DFT results

1. Sb$_{3}$AlN$_{3}$As (space group Pm): HISS+SOC theoretical band gap 0.00 eV
2. Ni10SnSb (space group C2/m): WC theoretical band gap 0.00 eV
3. CdSnZn$_{2}$Te$_{4}$ (space group I$\bar{4}$), [001] axis strained uniaxially by -0.75%: r2SCAN+D3(BJ)-ATM theoretical band gap 0.56 eV
4. TaAlN (space group P4/nmm): HISS+SOC theoretical band gap 0.00 eV
5. YAlO2S (space group P4mm): DSH theoretical band gap 5.43 eV
6. Zr$_{3}$In$_{2}$Si (space group P4/mmm): GGA-PBEsol theoretical band gap 0.00 eV
7. CdSnGeZnS$_{4}$ (space group Pm): evGW0@r2SCAN (remark: doubtful: differences from other cells or methods may come from unequal k-meshes, smearings or other settings) theoretical band gap 1.60 eV
8. Cs$_{2}$AgBiBr$_{6}$ double perovskite, pressurized to 4 GPa: HSE06 theoretical band gap 1.93 eV; vs expt.: Cs2AgBiBr6 (double perovskite, Fm-3m) at ambient pressure: band gap 2.19 eV
9. rhombohedral Bi$_{2}$Se$_{3}$ (space group R$\bar{3}$m): HSEsol theoretical band gap 0.74 eV; vs expt.: band gap 0.35 eV (rhombohedral alpha)
10. FeB-type TiSi: vdW-DF2 theoretical band gap 0.00 eV; vs expt.: band gap 0 eV (metallic, no gap)
11. inverse perovskite Sr$_{3}$PbO, +1% isotropic strain within the (110) plane: HSE06 theoretical band gap 0.19 eV
12. C40 VSi$_{2}$ (space group P6$_{2}$22), under +1.5% shear between [11$\bar{2}$0] and [1$\bar{1}$00]: LDA (VWN) theoretical band gap 0.00 eV; vs expt.: unstrained VSi2 (P6222): band gap 0 eV (a metal, no gap)
13. L10 CoPt (space group P4/mmm): HSEsol (remark: doubtful: the cell isn't fully relaxed) theoretical band gap 0.00 eV; vs expt.: CoPt (phase not stated): band gap 0 eV (metallic, no gap)
14. In$_{2}$AlN$_{3}$ (space group I$\bar{4}$m2), -0.75% isotropic strain within the (001) plane: GLLB-SC theoretical band gap 1.32 eV
15. MgCd3Te2SSe (space group Pm): r2SCANh+SOC theoretical band gap 1.83 eV
16. PbZn3Te4 (space group P-43m): HISS+SOC theoretical band gap 0.58 eV